Computed values

η-UO₃; DD-r²SCANH; calculated VBM–CBM gap 4.4 eV [lab value: UO3 (Pm-3m): band gap = 2.17 eV (experimental value quoted from Idriss)]
ordered Hg₀.₂₅Zn₀.₇₅S₀.₅Se₀.₅ (space group R3m), -1% biaxial strain in the (0001) plane; LMBJ; calculated direct band gap 1.324 eV
K2NiF4-type Ba₂ZrO₄, +3% uniaxial strain along [001]; HSE06; calculated VBM–CBM gap 4.8 eV
Pt4Ni5 (space group I4/mmm), +1.6% biaxial strain in the (001) plane; BEEF-vdW; total magnetic moment per atom 0.5 μB per atom
Co₂PtPd (space group P4/mmm), +1% uniaxial strain along [001], other dimensions held; SevenNet-l3i5 (machine-learned potential); uniaxial stress (+ tensile, − compressive) 2.797 GPa
PtPdGe2 (space group Pmn21), +1.5% biaxial strain in the (001) plane; LAK; average DOS within approximately ±0.2 eV of the Fermi level 0.238 states/eV per atom
ordered Ba₀.₅Sr₀.₅Pb₂O₃ (space group Amm2); DSH; calculated direct band gap 2.625 eV
CuFeO₂ (space group P6₃/mmc), spins parallel; MN15-L; largest on-site spin moment 4.198 μB [lab value: CuFeO2 (delafosite, R-3m): ordered moment = 4.4 μB (for Fe)]